{"formula": "zinc-blende BeSe", "sg": "F-43m", "xc": "HSE06", "E_form [eV per atom]": -0.94}
{"formula": "cubic zirconium trialuminide", "xc": "r2SCAN", "E_form [eV per atom]": -0.50, "experiment": "ZrAl3 (D023 tetragonal (tI16), I4/mmm): formation enthalpy -206.4 kJ/mol (298 K, solution calorimetry in liquid Al)"}